First-principles data

PET-OMAD-S (machine-learned potential) predicts that NbWTi2O8 (P2/m) has a V/N of 10.9 Å3/atom.
DFT-r2SCAN gives IrCu (P-1, #2) a V/N of 13.8 Å3/atom.
MACE-MPA-0 (machine-learned potential) predicts that NaAgO (R3m, #160) has a V/N of 16.1 Å3/atom. Measurements on NaAgO (I-4m2) find a volume of 17.37 Å³/atom (diffraction).
SCAN predicts that wurtzite lithium chloride (-0.8% biaxial strain in the (0001) plane) has a V/N of 20.2 Å3/atom. Experiment gives unstrained LiCl (Fm-3m) a volume of 17.00 Å³/atom (diffraction).
MACE-MPA-0 (machine-learned potential) predicts that Cd4GeSiO8 (P3m1) has a V/N of 14.1 Å3/atom.
DFT-PBE gives Sr2HfPbO6 (Fm-3m) (at 5 GPa) a V/N of 14.3 Å3/atom.
DFT (LDA) gives triiron tetraselenide (C2/m, #12) (no spin) a V/N of 14.7 Å3/atom. When Fe3Se4 (C2/m) is measured, the volume is 17.70 Å³/atom (diffraction).
DFT-r2SCAN predicts that SrCaTi2O6 (P4mm) (+2.4% biaxial strain in the (001) plane) (remark: doubtful) has a V/N of 12.1 Å3/atom.
GFN1-xTB (tight binding) gives Al2GaAs3 (Imm2) a V/N of 22.4 Å3/atom.
MACE-MPA-0 (machine-learned potential) gives CaCdCo<sub>2</sub>Al<sub>8</sub> (Cmmm, #65) a V/N of 18.2 Å3/atom.
DFT-PBE gives V2Al3C4 (P63/mmc) a V/N of 10.4 Å3/atom.
revPBE gives MgZn<sub>2</sub>S<sub>2</sub>Se (P3m1, #156) (-3% biaxial strain in the (0001) plane) a V/N of 21.9 Å3/atom.
DFT (LDA) gives Hg2ZnTe3 (C2) a V/N of 27.5 Å3/atom.
DFT-PBEsol predicts that niobium digermanide (I4/mmm, #139) (at 3 GPa) has a V/N of 15.7 Å3/atom.
PET-OMAD-S+D3(BJ) (machine-learned potential) gives ordered Ga<sub>0.5</sub>Al<sub>0.5</sub>Sb (P-4m2, #115) a V/N of 27.9 Å3/atom.
DFT-r2SCAN predicts that Sn<sub>3</sub>PbSeS<sub>3</sub> (Pm-3m, #221) has a V/N of 25.8 Å3/atom.
DFT-PBEsol gives GaB<sub>4</sub>P<sub>5</sub> (Cm, #8) (-1.2% biaxial strain in the (001) plane) a V/N of 12.7 Å3/atom.
RPBE gives Ni<sub>2</sub>InSb (Immm, #71) (at 4 GPa) a V/N of 16.1 Å3/atom.
SevenNet-l3i5 (machine-learned potential) predicts that C36 TiCo2 (P63/mmc) (-2% uniaxial strain along [0001]) has a V/N of 12.2 Å3/atom. Experiment gives unstrained TiCo2 (Fd-3m) a volume of 12.55 Å³/atom (diffraction).
DFT-PBEsol gives HfTi2IrSi4 (Pm) (+1.5% biaxial strain in the (001) plane) a V/N of 14.9 Å3/atom.
PBE+rVV10L gives B2 AlRu (Pm-3m, #221) a V/N of 13.5 Å3/atom. In the lab, AlRu (Pm-3m) shows a volume of 13.39 Å³/atom (diffraction).
rev-vdW-DF2 gives SnGeO<sub>3</sub> (C2/m, #12) (-0.75% biaxial strain in the (001) plane) a V/N of 13.7 Å3/atom.
DFT (LDA) gives NaGaSeTe (R3m, #160) a V/N of 29.0 Å3/atom.
DFT (LDA) gives rock-salt tin selenide a V/N of 25.5 Å3/atom. Experimentally, SnSe (Fm-3m) has a volume of 27.27 Å³/atom (diffraction).